Simulation summary

Compound & Symmetry & Case & observed & Theory & Remark & Result \\
\hline
orthorhombic Li4V3Zn3O12 & F222 & - & - & r2SCAN & - & largest single-site spin moment (m_max) 0.860 μ_B \\
VCuCl2F & C2/m & at 3 GPa & - & HSE06 & - & largest single-site spin moment (m_max) 2.629 μ_B \\
hexagonal Y2Mn12P7 & P-6 & - & - & PBE & - & largest single-site spin moment (m_max) 2.550 μ_B \\
Ruddlesden-Popper Sr2MnO4 & - & - & ordered moment = 2.42 μB (K2NiF4 type, for Mn, along c, neutron diffraction) & PBE & - & largest single-site spin moment (m_max) 2.621 μ_B \\
hexagonal Ti3Co3Ge2Si & P-62m & ε_biax = -0.5% in the (0001) plane & - & LDA & - & largest single-site spin moment (m_max) 0.000 μ_B \\
SrVGe2O7 & Cmcm & - & - & PBE+U & - & largest single-site spin moment (m_max) 1.070 μ_B \\
cubic GdCoPd12 & Fm-3c & - & - & PBE+U & - & largest single-site spin moment (m_max) 6.920 μ_B \\
tetragonal Sr2RuSnO6 & I4/m & - & - & HSE06 & - & largest single-site spin moment (m_max) 1.202 μ_B \\
Ag2CoGaF7 & Imma & - & - & r2SCAN & - & largest single-site spin moment (m_max) 2.760 μ_B \\
cubic AuInCr4Se8 & F-43m & - & - & revPBE & - & largest single-site spin moment (m_max) 2.777 μ_B \\
trigonal MgAgCrF6 & P321 & - & - & r2SCAN & - & largest single-site spin moment (m_max) 2.860 μ_B \\
orthorhombic YNi2Ga & Pnma & - & - & PBE & - & largest single-site spin moment (m_max) 0.000 μ_B \\
rhombohedral Rb4Ni6AuSn2 & R-3m & - & - & PBE & - & largest single-site spin moment (m_max) 0.540 μ_B \\
Sr3Ni2WO9 & P-3m1 & - & - & r2SCAN & - & largest single-site spin moment (m_max) 1.180 μ_B \\
CdMnS2 & C2/m & +2% biaxial strain in the (001) plane & - & PBE & - & largest single-site spin moment (m_max) 4.257 μ_B; strain energy per atom 5.832 meV atom⁻¹; mean in-plane stress (negative in compression) 2.475 GPa \\
trigonal SrGe2V2O8 & P-3c1 & - & - & r2SCAN & - & largest single-site spin moment (m_max) 1.820 μ_B \\
monoclinic SbMnSe3 & C2/m & - & - & rev-vdW-DF2 & - & largest single-site spin moment (m_max) 2.731 μ_B \\
rhombohedral Ni2Cu3 & R-3m & - & - & AM05 & doubtful & largest single-site spin moment (m_max) 0.131 μ_B \\
monoclinic ordered Na0.5Li0.5MnSe2 & Pm & - & - & HSE06 & - & largest single-site spin moment (m_max) 4.359 μ_B \\
triclinic Rb4MnO4 & P-1 & - & - & r2SCAN & - & largest single-site spin moment (m_max) 2.700 μ_B \\
NiWO4 & P2/c & spins ferromagnetic & NiWO4 (P2/c): ordered moment = 2.25 μB (single crystal, for Ni, single-crystal neutron diffraction) & LDA+U & - & largest single-site spin moment (m_max) 1.756 μ_B \\
monoclinic Ag2VF5 & C2/c & - & - & r2SCAN & - & largest single-site spin moment (m_max) 1.860 μ_B \\
SrPb2V6O18 & R3m & - & - & r2SCAN & - & largest single-site spin moment (m_max) 0.000 μ_B \\
monoclinic LiFeAs2O7 & C2 & same cell size and shape as LiScAs2O7 & unstrained LiFeAs2O7 (C2): ordered moment = 4.28 μB (for Fe, incommensurate spiral structure, neutron powder diffraction) & vdW-DF-C09 & - & largest single-site spin moment (m_max) 4.012 μ_B \\